TaNbO5 (P2/m)
functional: HSE06@PBE
calculated min. direct gap: 4.238 eV

Pt₂InSb (Pmn2₁, No. 31)
functional: GGA-PBEsol
theoretical density: 13.54 g/cm3
mean NN distance: 2.679 Å
lattice parameter along the a axis: 3.957 Å
unit-cell edge length b: 6.194 Å
cell length c: 6.271 Å
Sb-site bond length averaged over the 6 nearest neighbours: 2.720 Å

In2TeS (Ima2)
functional: r²SCAN
formation enthalpy: -0.46 eV/atom

ZrMoCl₄ (P2/m, No. 10)
functional: rev-vdW-DF2
theoretical density: 4.600 g/cm3
mean NN distance: 2.524 Å
lattice parameter along the a axis: 5.543 Å
unit-cell edge length b: 3.263 Å
cell length c: 6.566 Å
β (conventional cell): 90.40 deg

Ca₂ScNbO₆ (P4/mmm, No. 123), at 4.5 GPa
functional: GGA-PBE
calculated energy band gap: 1.40 eV

InLi₃O₂ (Cmme, No. 67)
functional: GGA-PBEsol
formation enthalpy: -1.29 eV/atom

LiBrF₆ (R3̄, No. 148)
functional: SevenNet-l3i5 (machine-learned potential)
remark: doubtful: it relaxed to a cell whose proportions differ from the given one's by over 8%
average volume per atom: 18.5 Å³/atom

cubic Laves phase LuAl₂
functional: GGA-PBE
average volume per atom: 19.4 Å³/atom

Si5GeN8 (Cc), -1% biaxial strain in the (001) plane
functional: r²SCAN
longest N–neighbour distance in the first coordination sphere: 1.836 Å
lattice strain perpendicular to the (001) planes: 0.572 %

HgSe (P3221)
functional: GLLB-SC
calculated energy band gap: 2.01 eV
observed: HgSe (F-43m): band gap = 0.0 eV (zero-gap material)

SnGeSeTe (Pmn2₁, No. 31)
functional: optB88-vdW
electron effective mass: 0.28 mₑ

In₂GaAlP₄ (Fmm2, No. 42)
functional: GGA-PBE
remark: doubtful: the result may have an error that comes from the set-up or the analysis
first-shell ⟨d⟩ at the P site: 2.465 Å

AgAuO (Cmme, No. 67), uniaxial ε_[100] = +2.4%, ε⊥ = 0
functional: GGA-PBEsol
mean NN distance: 2.045 Å
minimum distance from Au to its nearest neighbors: 2.003 Å
longest Au–neighbour distance in the first coordination sphere: 2.003 Å

W₂Hf₂S₇Se (Pm, No. 6)
functional: r2SCAN+D3(BJ)
density of states within about 0.4 eV of the Fermi energy: 0.472 states/eV per atom

In₂B₂N₃As (P6̄m2, No. 187)
functional: rev-vdW-DF2
formation enthalpy: 0.61 eV/atom

Mg₂Pb (Fm3̄m, No. 225)
functional: vdW-DF-cx
lowest optical-branch frequency at the BZ center (negative for an imaginary mode): 182.7 cm^-1

Zr₂Ti₂Si₃Ge (Pm, No. 6)
functional: MACE-MPA-0 (machine-learned potential)
compression modulus: 144 GPa

InAlAsP (Pmm2, No. 25)
functional: GGA-PBEsol
lowest optical-branch frequency at the BZ center (negative for an imaginary mode): 76.17 cm^-1

Ge₂PBr, two-dimensional (2D) nanosheet, +2.4% uniaxial strain along the shortest lattice vector
functional: PET-OMat-S (machine-learned potential)
strain energy per atom: 2.800 meV atom⁻¹
σ2D (uniaxial, tensile positive): 1.666 N/m

S (P3121)
functional: r²SCAN
remark: doubtful: it relaxed to a cell whose proportions differ from the given one's by over 8%
compression modulus: 12 GPa
observed: S (Fddd): bulk modulus = 7.8 GPa (298 K)

YNi₂P₂ (I4/mmm, No. 139)
functional: r²SCAN
remark: without LO-TO splitting
highest optical phonon frequency at Γ: 382 cm^-1

cubic SrTiO₃, +1% biaxial strain parallel to (001)
functional: GGA-PBEsol
average volume per atom: 12.0 Å³/atom
observed: unstrained SrTiO3 (Pm-3m): volume = 11.85 Å³/atom (diffraction)

Ir2PtNiSi4 (Pm), -2% biaxial strain in the (100) plane
functional: SevenNet-0 (machine-learned potential)
strain energy per atom: 8.480 meV atom⁻¹
mean biaxial stress (tension positive): -4.680 GPa

Ca₂ZnN₂ (I4/mmm, No. 139)
functional: GGA-PBEsol
lattice parameter along the a axis: 3.550 Å
cell length c: 12.46 Å
theoretical density: 3.670 g/cm3
mean NN distance: 2.044 Å
minimum distance from Ca to its nearest neighbors: 2.376 Å
longest Ca–neighbour distance in the first coordination sphere: 2.519 Å
observed: a = 3.583, c = 12.658 Å (powder X-ray diffraction)

Zr₂WMoS₈ (P3m1, No. 156), ε_[11̄00] = +1.5%, uniaxial
functional: PBE+D3(BJ)
lattice parameter along the a axis: 3.367 Å
cell length c: 24.09 Å
theoretical density: 5.099 g/cm3
mean NN distance: 2.485 Å
minimum distance from S to its nearest neighbors: 2.442 Å
longest S–neighbour distance in the first coordination sphere: 2.533 Å

MnCr₂Te₄ (C2/m, No. 12)
functional: GGA-PBEsol
net spin moment: 0.22 μ_B/atom

Pb2HfZrO6 (Pmm2)
functional: GGA-PBEsol
formation enthalpy: -2.54 eV/atom

beta-FeB (Pnma)
functional: revPBE
density of states within about 0.2 eV of the Fermi energy: 0.797 states/eV per atom
spin polarisation of the electronic states near the Fermi level: -61.65 %
maximum local spin moment: 1.277 μ_B
observed: ordered moment = 1.1 μB (for Fe, 4 K, magnetisation)

W₃MoS₈ (Pmm2, No. 25), +1.6% biaxial strain parallel to (010)
functional: DFT-LDA
hole effective mass (harmonic mean over directions): 0.609 mₑ

SnSSe, two-dimensional (2D) nanosheet
functional: GGA-PBE
calculated energy band gap: 0.97 eV

GaAl₂P₂As (Imm2, No. 44)
functional: GFN1-xTB (tight binding)
lowest optical-branch frequency at the BZ center (negative for an imaginary mode): 82.15 cm^-1

FeSi-type RuSi (P213), +1.5% biaxial strain in the (001) plane
functional: GGA-PBEsol
lowest optical-branch frequency at the BZ center (negative for an imaginary mode): 159.3 cm^-1